At the r2SCAN meta-GGA level, sodium lanthanum titanate (space group No. 225) (at a pressure of 12 GPa) shows a volume of 11.0 Å³/atom.

At the DFT-LDA level, bcc indium shows a density of states within about 0.2 eV of the Fermi level of 0.447 states/eV per atom, a mean Fermi velocity of 15.46 10⁵ m/s, an elastic constant C11 of 44.71 GPa, an elastic constant C12 of 49.37 GPa and an elastic constant C44 of 11.45 GPa.

At the GGA-PBE level, HfMoN2 (space group No. 164) (biaxially strained by +1.6% in the (10-10) plane, cell otherwise fixed) shows an energy relative to the unstrained cell of 12.68 meV/atom and a mean in-plane stress, positive in tension of 11.04 GPa.

According to GGA-PBE, hexagonal diamond tin has a bulk modulus of 36 GPa. When Sn (I41/amd) is measured, the bulk modulus is 58.2 GPa (cast).

At the GGA-PBEsol level, ordered Na0.5Li0.5S (space group No. 194) (biaxially strained by -3% in the (0001) plane) shows a volume of 18.3 Å³/atom.

According to DFT-LDA, Au2NiSn (space group Fm-3m) has a volume of 16.1 Å³/atom.

According to PBEsol+D3, InGa2Bi3 (space group No. 156) has a density of states within about 0.2 eV of the Fermi level of 0.112 states/eV per atom.

At the rVV10 level, GeBi2Sb2Te7 (space group P3m1) shows a lattice constant a of 4.418 Å, a lattice constant c of 24.09 Å, a density of 6.635 g/cm³ and a mean distance to the nearest neighbour of 3.095 Å.

At the GGA-PBE level, WSb2 (space group No. 43) shows a formation energy of 0.37 eV/atom.

According to WC, fcc gold has a density of states within about 0.2 eV of the Fermi level of 0.295 states/eV per atom and a mean Fermi velocity of 13.08 10⁵ m/s.

At the GGA-PBEsol level, Ti6VC2N5 (space group No. 160) (biaxially strained by +1.5% in the (0001) plane) shows a volume of 9.5 Å³/atom.

At the PBE+rVV10L level, ordered Si0.125Ge0.875 (space group No. 25) (remark: doubtful: it includes the strain energy of another functional's geometry) shows a formation energy of 0.01 eV/atom.

At the PBE+U level, Cs2RbCrF7 (space group No. 65) shows a largest spin moment on one atom of 2.010 μB.

At the r2SCAN meta-GGA level, Zn2SeTe (space group P3m1) shows a calculated smallest direct gap of 1.046 eV. Experimentally, ZnSe0.5Te0.5 (alloy, F-43m) has a band gap of 2.3 eV.

According to GGA-PBEsol, Fe (space group P4132) has a density of 8.606 g/cm³, a mean distance to the nearest neighbour of 2.358 Å, a lattice constant a of 5.995 Å and a mean distance from the Fe site to its 12 nearest neighbours of 2.479 Å. Measurements on Fe (Im-3m) find a density of 7897 kg/m³ (293 K).

According to GGA-PBEsol, ordered In0.5Ga0.5Sb (space group No. 46) (remark: doubtful: it includes the strain energy of another functional's geometry) has an energy relative to the P-4m2 order of 2.824 meV/atom.

At the MACE-MPA-0 (machine-learned potential) level, gallium antimonide-I (biaxially strained by +1.5% in the (001) plane) shows a volume of 30.2 Å³/atom.

At the GGA-PBEsol level, IrNi3GeSi3 (space group Pm) (-0.75% biaxial strain in the (001) plane) shows a volume of 12.8 Å³/atom.

At the rev-vdW-DF2 level, ordered LuSe0.75S0.25 (space group No. 221) shows a calculated band gap of 0.00 eV.

According to rev-vdW-DF2, Ge2TiSbTe5 (space group No. 156) (-3% strain applied along the [11-20] axis) has a magnetic moment of 0.10 μB/atom.

At the MACE-MPA-0 (machine-learned potential) level, Li2FeP2S6 (space group No. 149) (biaxially strained by +1.5% in the (0001) plane, cell otherwise fixed) shows an energy relative to the unstrained cell of 2.700 meV/atom and a mean in-plane stress, positive in tension of 1.473 GPa.

At the GGA-PBEsol level, TaVSe5 (space group I4mm) shows a density of states within about 0.2 eV of the Fermi level of 0.661 states/eV per atom, a spin polarisation near the Fermi level of 2.80 % and a largest spin moment on one atom of 0.092 μB.

According to GLLB-SC, a two-dimensional crystal of W2MoSe6 has a calculated band gap of 2.19 eV.

According to PET-OMat-S (machine-learned potential), LaTaP2Cl2 (space group No. 166) has a shear modulus (Hill average) of 10.34 GPa, a Young's modulus (Hill average) of 29.39 GPa, an elastic constant C11 of 82.04 GPa, an elastic constant C12 of 74.62 GPa, an elastic constant C13 of 47.73 GPa and an elastic constant C33 of 72.30 GPa.

According to GGA-PBEsol, trigonal LN (-2% strain applied along the [11-20] axis) has a mean transverse strain of 0.482 %.

At the rev-vdW-DF2 level, WMoP2Br2 (space group P-6m2) (at 2 GPa) shows a density of states within about 0.2 eV of the Fermi level of 0.932 states/eV per atom.

At the GGA-PBEsol level, aluminum orthophosphate (space group No. 82) shows a shear modulus (Hill average) of 21.21 GPa, a Young's modulus (Hill average) of 46.17 GPa, an elastic constant C11 of 64.32 GPa, an elastic constant C12 of -28.46 GPa and an elastic constant C13 of 12.24 GPa. As measured, AlPO4 (berlinite, P3121) has a shear modulus of 33 GPa (single crystal, 298 K, isotropic average).

According to GGA-PBEsol, Al3As2Sb (space group No. 44) (+2.4% strain applied along the [100] axis) (remark: doubtful) has a static dielectric constant of 12.6.

At the MACE-MPA-0 (machine-learned potential) level, Ti3Co2Al2 (space group No. 12) shows a bulk modulus of 146 GPa.

At the GGA-PBEsol level, PtCu4 (space group Immm) shows a lattice constant a of 2.664 Å, a lattice constant b of 3.521 Å, a lattice constant c of 12.98 Å, a density of 12.26 g/cm³, a mean distance to the nearest neighbour of 2.511 Å and a shortest distance from Pt to its first shell of neighbours of 2.603 Å.

At the AM05 level, aluminium oxide (space group No. 160) shows a volume of 9.2 Å³/atom. Experimentally, Al2O3 (R-3c) has a volume of 8.47 Å³/atom (diffraction).

At the PET-OMAD-S (machine-learned potential) level, SrAgBi (space group P63/mmc) shows a volume of 29.0 Å³/atom. In experiments on it, the volume is 29.10 Å³/atom (diffraction).